Simulation summary

Compound & Space group & System & Method & Remark & Result & expt. \\
\hline
Zr₅Sb₃Se & P6₃/mcm & P at the Se position (PSe), 1 in 4 & HSE06 & - & energy of substitution -0.58 eV & - \\
ZrIn2Ga & I4/mmm & neutral Zr vacancy, 36-atom cell & HSEsol & - & near-Fermi-level density of states (DOS, window half-width ≈ 0.4 eV) 0.287 states/eV per atom & - \\
ZrTaSi & P4/nmm & neutral Zr vacancy, 24-atom cell, from the pure elements & PBEsol & - & E_f 4.99 eV & - \\
ZnO & F-43m & Ag substituting for Zn, 1 in 16 & r2SCAN & - & total magnetic moment per cell 1 Bohr magnetons; highest spin magnetic moment among all atomic sites 0.239 Bohr magnetons & - \\
L12 VRh₃ & - & (111) surface plane, 8.7 Å film & HSE06 & doubtful: it includes the strain energy of another functional's geometry & specific surface energy 2.53 J/m² & - \\
V₅Ru₂Fe & I4/mmm & (100) surface plane, 10.3 Å film & HISS & - & calculated E_gap 0.00 eV & - \\
CuPN2 & I-42d & Sc substituting for Cu, 1 in 8 & DD-r²SCANH & doubtful: the moment doesn't fit the electron count, so bands are partly filled on this k-mesh & calculated widest band gap in the vicinity of the Fermi level 2.419 eV; calculated energy separation between the highest filled and lowest empty states 0.000 eV; total magnetic moment per cell 1.738 Bohr magnetons; highest spin magnetic moment among all atomic sites 0.708 Bohr magnetons & - \\
SrCaInN & Cmcm & Pb substituting for Ca, 1 in 8 & TM & - & near-Fermi-level density of states (DOS, window half-width ≈ 0.4 eV) 0.331 states/eV per atom & - \\
Ca₃Pt₄Ga₄ & I-42m & - & r2SCAN & - & near-Fermi-level density of states (DOS, window half-width ≈ 0.4 eV) 0.306 states/eV per atom & - \\
BSe & R-3m & - & r²SCAN+D3(BJ) & - & cell length a 3.251 angstrom; lattice parameter c 21.20 angstrom; mass per unit volume 4.610 g/cm³; average nearest-neighbour interatomic distance 1.885 angstrom; mean layer spacing 7.067 angstrom & - \\
Nb₂Pt & I4/mcm & (101) surface plane, 8.0 Å film & PBEsol & - & near-Fermi-level density of states (DOS, window half-width ≈ 0.2 eV) 0.994 states/eV per atom & - \\
HfSb₂ & P4/nmm & neutral Sb vacancy defect (VSb) (5-fold site), 24-atom cell & HSE06 & - & near-Fermi-level density of states (DOS, window half-width ≈ 0.4 eV) 0.315 states/eV per atom & - \\
Pt₄Si & P4/nmm & - & PBEsol & - & wavenumber of the lowest-lying optical phonon at the Brillouin zone centre (negative if imaginary) 53.41 cm^-1 & - \\
Be₁₇Zr₂ & R-3m & - & r2SCAN & - & cell length a 7.512 angstrom; lattice parameter c 10.97 angstrom & a = 7.548, c = 10.997 Å (Th2Zn17 type) \\
Hg₃STe₂ & Imm2 & (010) surface plane, 6.7 Å film & r²SCAN+rVV10 & doubtful: it includes the strain energy of another functional's geometry & specific surface energy 0.27 J/m² & - \\
Ca₂MgPAs & Cmc2₁ & (010) surface plane, 7.9 Å film & HSE06 & - & electron affinity (EA) 1.99 eV & - \\
Sc₄SbS₃ & P6₃/mmc & Mn at the Sb position (MnSb), 1 in 6 & PBEsol & - & near-Fermi-level density of states (DOS, window half-width ≈ 0.4 eV) 0.528 states/eV per atom; spin polarization near E_F -3.53 %; total magnetic moment per cell 4.357 Bohr magnetons; highest spin magnetic moment among all atomic sites 4.091 Bohr magnetons & - \\
La₃CoGaS₇ & P6₃ & neutral S vacancy defect (VS) (site 3 of 3), 24-atom cell & B3PW91 & - & calculated widest band gap in the vicinity of the Fermi level 1.463 eV; calculated energy separation between the highest filled and lowest empty states 1.463 eV; total magnetic moment per cell 6 Bohr magnetons; highest spin magnetic moment among all atomic sites 2.528 Bohr magnetons & - \\
Cu₂O & P4₃2₁2 & (101) surface plane, 3.5 Å film & vdW-DF2 & - & work function φ 5.21 eV & Cu2O (cuprite, Pn-3m): work function 5 eV (approximate) \\
LaIrIn₄ & Pmma & (001) surface plane, 14.9 Å film & vdW-DF-C09 & doubtful: it includes the strain energy of another functional's geometry & specific surface energy 1.16 J/m² & - \\
Zr3Ti3Ge2Si & P31m & Sb substituting for Ge, 1 in 12 & HSE06 & - & energy of substitution -0.02 eV & - \\
LaRu4B4 & P42/n & - & r2SCAN & - & cell length a 7.562 angstrom; lattice parameter c 3.990 angstrom & a = 7.541, c = 4.012 Å (diffraction) \\
In2Ga2PAs3 & Fmm2 & neutral In vacancy, 32-atom cell, from the pure elements & LDA & doubtful: it includes the strain energy of another functional's geometry & E_f 3.52 eV & - \\
Ta₄Ru & I4/m & (100) surface plane, 10.8 Å film & r²SCAN+D3(BJ) & - & near-Fermi-level density of states (DOS, window half-width ≈ 0.2 eV) 0.658 states/eV per atom & - \\
ordered Ta₀.₅Nb₀.₅Ru₃ & I4/mmm & - & r²SCAN+SOC & - & near-Fermi-level density of states (DOS, window half-width ≈ 0.4 eV) 1.071 states/eV per atom & - \\
LaGa3Al & I4mm & (100) surface, 11.2 Å film & HSEsol & - & work function φ 3.85 eV & - \\
RhNiP & P4/nmm & - & r2SCAN & - & cell length a 3.491 angstrom; lattice parameter c 5.831 angstrom & - \\
SnGeSi₇C₃ & Cm & - & r2SCAN & - & average distance between Ge and its 3 nearest neighbours 2.083 angstrom; average distance between Sn and its 3 nearest neighbours 2.444 angstrom & - \\
Sr₄HfTiO₈ & Cmmm & - & r2SCAN & - & volume 14.4 Å3/atom & - \\
Sc2ZnO4 & R3m & neutral Zn-on-Sc antisite (4-fold site), 28-atom cell & r2SCAN & - & mean radial displacement of the defect's first coordination shell (positive outward) 0.006 angstrom; maximum host-atom displacement Δr_max 0.041 angstrom & - \\
Ge₄Bi₃InTe₁₀ & Pm & neutral Te vacancy defect (VTe) (site 5 of 10), 36-atom cell & r²SCAN+rVV10 & - & mean radial displacement of the defect's first coordination shell (positive outward) -0.243 angstrom; maximum host-atom displacement Δr_max 1.176 angstrom & - \\
Ba₂InPbP & P2₁/m & - & PET-MAD-S 1.6 (machine-learned potential) & without LO-TO splitting & ω_max(Γ) 323 cm^-1 & - \\